LiBi4Nb3O14 (C2/c): calculated and measured properties

Band gap
- calculated, DSH+SOC: 4.47 eV
- calculated, LAK: 3.44 eV
- calculated, r²SCAN: 3.20 eV
- calculated, WC: 2.84 eV
- calculated, OFR2: 2.89 eV
- calculated, r²SCAN+rVV10: 3.11 eV
- calculated, GGA-PBEsol: 2.72 eV
- calculated, HSE: 3.99 eV
- calculated, r²SCAN+D3(BJ): 3.13 eV
- calculated, vdW-DF3-opt1: 2.92 eV
- calculated, CAM-B3LYP: 6.89 eV
- calculated, LDA: 2.86 eV
- calculated, G0W0 with spin-orbit coupling: 4.12 eV
- calculated, rev-vdW-DF2: 2.91 eV
- expt.: 3.0 eV (UV-visible spectra)

Volume
- calculated, GGA-PBEsol: 13.43 Å³/atom
- calculated, r²SCAN+D3(BJ): 13.48 Å³/atom
- calculated, r²SCAN+rVV10: 13.47 Å³/atom
- calculated, r²SCAN: 13.66 Å³/atom
- calculated, PET-MAD-S 1.6 (machine-learned potential): 13.63 Å³/atom
- calculated, MACE-MPA-0 (machine-learned potential): 14.2 Å³/atom
- calculated, HSE: 13.61 Å³/atom
- expt.: 13.56 Å³/atom (293 K, diffraction)